First-principles data

crystal & symmetry & case & experiment & theory & result \\
\hline
3C-AlN & - & - & a = 4.36 Å (zincblende); AlN (hexagonal, P63mc): density 3.26 g/cm³ (theoretical) & r2SCAN meta-GGA & length of lattice vector a 4.370 Å; mass per unit volume 3.262 g/cm3; mean nearest-neighbour distance 1.892 Å; shortest N–neighbor distance in the first coordination shell 1.892 Å; maximum first-shell N–neighbour separation r$_{max}$ 1.892 Å \\
YZnPO & R$\bar{3}$m & - & a = 3.883 Å & r2SCAN meta-GGA & length of lattice vector a 3.875 Å; length of lattice vector c 30.29 Å; mass per unit volume 5.090 g/cm3; mean nearest-neighbour distance 2.305 Å \\
SnSiGe$_2$ & Pm & uniaxially strained by +2% along [010] & - & r2SCAN meta-GGA & length of lattice vector a 7.119 Å; cell parameter along the b axis 4.215 Å; length of lattice vector c 7.133 Å; mass per unit volume 4.795 g/cm3; mean nearest-neighbour distance 2.461 Å; shortest Si–neighbor distance in the first coordination shell 2.394 Å \\
TiNbWAl & P4mm & at 5 GPa & - & r2SCAN meta-GGA & length of lattice vector a 3.249 Å; length of lattice vector c 6.065 Å; mass per unit volume 9.119 g/cm3; mean nearest-neighbour distance 2.733 Å; shortest Al–neighbor distance in the first coordination shell 2.761 Å; maximum first-shell Al–neighbour separation r$_{max}$ 3.249 Å \\
Ba$_3$Ti$_2$S$_6$ & I4/mmm & - & - & DFT (PBEsol) & length of lattice vector a 4.719 Å; length of lattice vector c 24.25 Å; mass per unit volume 4.305 g/cm3; mean nearest-neighbour distance 2.556 Å; shortest Ba–neighbor distance in the first coordination shell 3.110 Å; maximum first-shell Ba–neighbour separation r$_{max}$ 3.788 Å \\
SiP & R3m & uniaxially strained by +3% along [1$\bar{1}$00] & unstrained SiP (Cmc21): density 2.4 g/cm³ (powder) & rev-vdW-DF2 & length of lattice vector a 3.605 Å; length of lattice vector c 22.48 Å; mass per unit volume 2.368 g/cm3; mean nearest-neighbour distance 2.287 Å; shortest Si–neighbor distance in the first coordination shell 2.286 Å; maximum first-shell Si–neighbour separation r$_{max}$ 2.371 Å \\
Ca$_2$Au$_2$PSb & P3m1 & at 4 gigapascals & - & DFT (PBEsol) & length of lattice vector a 4.421 Å; length of lattice vector c 7.368 Å; mass per unit volume 8.347 g/cm3; mean nearest-neighbour distance 2.731 Å \\
Rh3Zn & Pmmm & - & - & r2SCAN meta-GGA & length of lattice vector a 2.726 Å; cell parameter along the b axis 3.751 Å; length of lattice vector c 5.337 Å; mass per unit volume 11.38 g/cm3; mean nearest-neighbour distance 2.667 Å \\